At the PET-MAD-S 1.6 (machine-learned potential) level, CMoNbSi [R3m, rhombohedral] (under biaxial strain of -1.2% in the (11$\bar{2}$0) plane) shows an atomic volume of 13.4 A^3/atom.

In experiments on Cl6K2Te (Fm-3m) at ambient pressure, the volume is 28.96 Å³/atom (diffraction). According to PET-OMat-S (machine-learned potential), cubic Cl$_6$K$_2$Te (under an applied pressure of 1 GPa) has an atomic volume of 29.0 A^3/atom.

In experiments on unstrained Sb2Se3 (Pnma), the volume is 27.09 Å³/atom (diffraction). According to PBE+D3(BJ), Sb$_2$Se$_3$ [Pnma, orthorhombic] (+1% uniaxial strain parallel to [010]) has an atomic volume of 26.5 A^3/atom.

In the lab, HfO2 (P21/c) shows a volume of 11.53 Å³/atom (diffraction). According to MACE-MPA-0 (machine-learned potential), t-HfO$_2$ has an atomic volume of 11.3 A^3/atom.

When CNb (Fm-3m) is measured, the volume is 11.16 Å³/atom (diffraction). At the PBEsol level, rocksalt CNb [Fm$\bar{3}$m, cubic] shows an atomic volume of 11.0 A^3/atom.

According to LDA, CoMo$_4$Ru [R$\bar{3}$m, rhombohedral] (under an applied pressure of 3 GPa) has an atomic volume of 15.5 A^3/atom.

As measured, unstrained AsGa (F-43m) has a volume of 22.59 Å³/atom (diffraction). According to PBEsol, zincblende AsGa (under biaxial strain of +3% in the (001) plane) has an atomic volume of 23.4 A^3/atom.

As measured, CoP (Pnma) has a volume of 11.66 Å³/atom (diffraction). According to AM05, CoP [P63/mmc] has an atomic volume of 11.6 A^3/atom.

At the PBEsol level, CoPb$_2$Se$_2$Te [P3m1, trigonal] shows an atomic volume of 23.7 A^3/atom.

According to PBE, CdHgS$_2$ [Pmn2$_1$, orthorhombic] has an atomic volume of 26.4 A^3/atom.

According to PBE, In$_2$Sn$_5$ [C2/m, monoclinic] (+1% uniaxial strain parallel to [100]) has an atomic volume of 28.1 A^3/atom.

At the LDA level, Ge2Y2Te5 [P-3m1] (-0.5% uniaxial strain along [1-100]) shows an atomic volume of 29.2 A^3/atom.

According to PBE, Li$_2$OSe [P$\bar{6}$m2, hexagonal] has an atomic volume of 14.1 A^3/atom.

According to SevenNet-0 (machine-learned potential), Ba$_2$HfO$_6$Zr [Fm$\bar{3}$m, cubic] has an atomic volume of 15.1 A^3/atom.

At the r2SCAN level, Ba2PbTiO6 [Pmm2] (-3.6% uniaxial strain along [100]) shows an atomic volume of 14.3 A^3/atom.

According to PBE+U, Ni$_3$O$_{12}$Pb$_4$Sr [R3, rhombohedral] has an atomic volume of 13.3 A^3/atom.

According to PET-MAD-S 1.6 (machine-learned potential), N$_3$NbZr$_2$ [P$\bar{6}$m2, hexagonal] has an atomic volume of 11.9 A^3/atom.

Experiment gives Te (P3121) a volume of 33.77 Å³/atom (diffraction). According to PET-OMAD-S+D3(BJ) (machine-learned potential), trigonal Te (remark: doubtful: this method may have relaxed the cell to another structure than the given one) has an atomic volume of 29.7 A^3/atom.

As measured, unstrained NTa (P63/mmc) has a volume of 9.89 Å³/atom (diffraction). According to SevenNet-l3i5 (machine-learned potential), NTa [P6$_3$/mmc, hexagonal] (under biaxial strain of -1% in the (11$\bar{2}$0) plane) has an atomic volume of 10.7 A^3/atom.

At the PBE level, As$_2$GaIn [Amm2, orthorhombic] shows an atomic volume of 26.6 A^3/atom.

According to PBEsol, Zr4C3N [R-3m] (-2.25% biaxial strain in the (0001) plane) has an atomic volume of 12.1 A^3/atom.

According to PBEsol, Ge2Si [Cmcm] has an atomic volume of 22.5 A^3/atom.

In the lab, unstrained Ag2AlLi (Fm-3m) shows a volume of 15.74 Å³/atom (diffraction). At the BLYP level, Ag$_2$AlLi [P4/mmm, tetragonal] (under biaxial strain of +0.5% in the (001) plane) shows an atomic volume of 17.1 A^3/atom.

According to MACE-MPA-0 (machine-learned potential), AlB$_4$N$_5$ [R3m, rhombohedral] has an atomic volume of 6.8 A^3/atom.

According to PET-MAD-S 1.6 (machine-learned potential), In$_2$NSb [P$\bar{4}$m2, tetragonal] has an atomic volume of 23.8 A^3/atom.

According to PBE, Pb3Se2Te [Immm] (-2.4% uniaxial strain along [010]) has an atomic volume of 31.2 A^3/atom.

At the PET-OMat-S (machine-learned potential) level, Mo$_7$N$_8$W [P3m1, trigonal] shows an atomic volume of 10.1 A^3/atom.

According to EAM (force field), CoPd [Cmmm, orthorhombic] (-1% uniaxial strain parallel to [001]) has an atomic volume of 13.2 A^3/atom.

Experimentally, WMnO4 (P2/c) has a volume of 11.53 Å³/atom (diffraction). At the PBEsol level, WMnO4 [Cmmm] shows an atomic volume of 10.7 A^3/atom.

At the PET-MAD-S 1.6 (machine-learned potential) level, Sr4PdPb [Pmn21] (-3.6% uniaxial strain along [010]) shows an atomic volume of 35.4 A^3/atom.

At the SevenNet-l3i5 (machine-learned potential) level, Fe$_3$Mn [P$\bar{6}$m2, hexagonal] shows an atomic volume of 11.0 A^3/atom.

According to PET-OMat-S (machine-learned potential), MoFeB8 [C2/m] has an atomic volume of 7.9 A^3/atom.